DFT results

Task: estimate the GGA-PBEsol result for monoclinic CrTi<sub>2</sub>NbN<sub>4</sub> in Cm (120° magnetic spiral).
Answer: electronic density of states near the Fermi level (within about 0.4 eV) 0.480 states/eV per atom, largest local spin magnetic moment μ<sub>spin</sub> 1.835 Bohr magnetons and ΔE relative to the FM-initialised state 81.91 meV per Cr atom

Q: What does PET-OMat-S (machine-learned potential) give for Co8Ge in I4/mmm?
A: The volume is 11.1 Å^3/atom.

Q: What does r²SCAN give for orthorhombic Fe<sub>2</sub>PdNi<sub>5</sub> in Pbam ((001) biaxial strain, ε = +1%)?
A: The electronic density of states near the Fermi level (within about 0.4 eV) is 0.648 states/eV per atom, the spin polarisation of the electronic states near the Fermi level is -58.79 % and the largest local spin magnetic moment μ<sub>spin</sub> is 3.202 Bohr magnetons.

Q: What does CHGNet 0.3.0 (machine-learned potential) give for spinel CdAl<sub>2</sub>O<sub>4</sub> (pressure: 4 GPa)?
A: The incompressibility is 200 GPa.

Task: estimate the GGA-PBEsol result for Ba2ZnO3 in P-3m1.
Answer: reciprocal of the direction-averaged inverse hole effective mass 0.941 m0

Task: estimate the r²SCAN result for rhombohedral LiGaMn<sub>2</sub>O<sub>6</sub> in R3 (ferromagnetically ordered).
Answer: formation energy -2.08 eV/atom

Task: estimate the LDA result for monoclinic C<sub>4</sub>H<sub>10</sub>F<sub>4</sub>SiS<sub>2</sub> in P2<sub>1</sub>/c.
Answer: formation energy -1.01 eV/atom

Task: estimate the r²SCAN result for rhombohedral Zr<sub>5</sub>N<sub>4</sub> in R-3m.
Answer: electronic density of states near the Fermi level (within about 0.2 eV) 0.476 states/eV per atom

Task: estimate the GGA-PBEsol result for Ni7Ga3 in C2/m.
Answer: formation energy -0.36 eV/atom

Q: What does r²SCAN give for cubic Nb<sub>15</sub>In in Pm-3m?
A: The volume is 18.2 Å^3/atom.

Q: What does optB88-vdW give for orthorhombic Pb<sub>3</sub>O<sub>4</sub> in Pbam?
A: The volume is 17.6 Å^3/atom.
When Pb3O4 (P42/mbc) is measured, the volume is 18.20 Å³/atom (293 K, diffraction).

Q: What does LDA give for trigonal Hg<sub>5</sub>Se<sub>4</sub>Te in P3m1 (remark: doubtful: it includes the strain energy of another functional's geometry)?
A: The formation energy is -0.17 eV/atom.

Task: estimate the mBEEF result for TlVS2O8 in C2/m (remark: doubtful: it includes the strain energy of another functional's geometry).
Answer: formation energy -1.86 eV/atom

Task: estimate the GGA-PBEsol result for orthorhombic Mg<sub>6</sub>Pd<sub>2</sub>AlGa in Pmm2 (ε_[010] = +1%, uniaxial).
Answer: electronic density of states near the Fermi level (within about 0.2 eV) 0.359 states/eV per atom and uniaxial stress σ (positive in tension) 0.869 GPa

Task: estimate the HSE result for tetragonal Sr<sub>4</sub>Rh<sub>2</sub>Au<sub>2</sub>CN in I4/mmm.
Answer: volume 22.5 Å^3/atom

Task: estimate the rVV10 result for orthorhombic CH<sub>4</sub>N<sub>2</sub>O in Pnma.
Answer: computed minimum direct band gap 4.952 eV

Task: estimate the GGA-PBEsol result for orthorhombic Sr<sub>2</sub>CaNSb in Imma.
Answer: Debye temperature (elastic) 345.3 K

Q: What does r²SCAN give for phenacite-type Ge<sub>3</sub>N<sub>4</sub> ([1-100]–[11-20] shear strain: +1.2%)?
A: The effective mass of electrons is 0.25 m0.

Task: estimate the GGA-PBEsol result for cubic Ag<sub>3</sub>PO<sub>4</sub>.
Answer: median of the energy distribution of optical transitions 6.478 eV

Q: What does CHGNet 0.3.0 (machine-learned potential) give for monoclinic Gd<sub>2</sub>Mn<sub>2</sub>O<sub>7</sub> in C2/m (remark: doubtful: it relaxed to a cell whose proportions differ from the given one's by over 8%; without LO-TO splitting)?
A: The highest Γ-point phonon frequency is 621 cm-1.

Task: estimate the r²SCAN result for B1 InP.
Answer: second-order elastic constant C<sub>44</sub> 33.07 GPa, Voigt-Reuss-Hill Poisson ratio ν<sub>VRH</sub> 0.288, longitudinal acoustic velocity (polycrystalline average) 4.922 km s⁻¹, transverse sound velocity v<sub>t</sub> of the polycrystalline aggregate 2.684 km s⁻¹ and Debye temperature (elastic) 324.4 K
In experiments on InP (F-43m), the Poisson's ratio is 0.292 (isotropic average of measured elastic constants), the transverse speed of sound is 3.08 km/s and the Debye temperature is 322 K (referred to 0 K). In experiments on InP (zincblende, F-43m), the longitudinal speed of sound is 5.13 km/s (300 K).

Task: estimate the v2-sregTM result for Hf4VCrN4 in Cm.
Answer: electronic density of states near the Fermi level (within about 0.2 eV) 0.418 states/eV per atom

Q: What does r²SCAN-L give for cubic Zr<sub>6</sub>CuSn in Pm-3 (ε_[111] = +2%, uniaxial)?
A: The electronic density of states near the Fermi level (within about 0.2 eV) is 0.748 states/eV per atom.

Task: estimate the HSE result for Mg4Hg2STe5 in P3m1 (at 3 GPa).
Answer: volume 24.3 Å^3/atom

Task: estimate the PBE0@PBE result for rhombohedral LaSn<sub>2</sub>TaO<sub>6</sub> in R-3.
Answer: computed band gap 4.46 eV

Q: What does GGA-PBEsol give for trigonal Zn<sub>3</sub>N<sub>2</sub> in P-3m1?
A: The volume is 10.8 Å^3/atom.

Q: What does MACE-MPA-0 (machine-learned potential) give for MgScZr in I4mm?
A: The formation energy is -0.05 eV/atom.

Task: estimate the GAM result for orthorhombic In<sub>7</sub>GaP<sub>2</sub>As<sub>6</sub> in Pmm2 ((001) biaxial strain, ε = +2%).
Answer: strain-induced change in total energy 4.796 meV/atom and average in-plane normal stress (+ tensile, − compressive) 1.338 GPa

Task: estimate the GGA-PBEsol result for Zr4Ir2Co in R-3m (-2% biaxial strain in the (0001) plane).
Answer: electronic density of states near the Fermi level (within about 0.2 eV) 0.719 states/eV per atom, spin polarisation of the electronic states near the Fermi level 19.52 %, largest local spin magnetic moment μ<sub>spin</sub> 0.823 Bohr magnetons, strain-induced change in total energy 6.823 meV/atom and average in-plane normal stress (+ tensile, − compressive) -2.684 GPa

Q: What does DD-PBE0 give for monoclinic Rb<sub>3</sub>KCu<sub>2</sub>P<sub>2</sub> in Pm?
A: The computed minimum direct band gap is 2.049 eV.

Q: What does PBEsol+DMFT give for tetragonal BeMn<sub>3</sub>Te<sub>4</sub> in P-4m2 (ε_[110] = +2.25%, uniaxial)?
A: The computed band gap is 2.19 eV.

Task: estimate the r²SCAN+D3(BJ) result for GeH3BCl5AsSi in P21/m (at 1 GPa).
Answer: effective mass of electrons 1.90 m0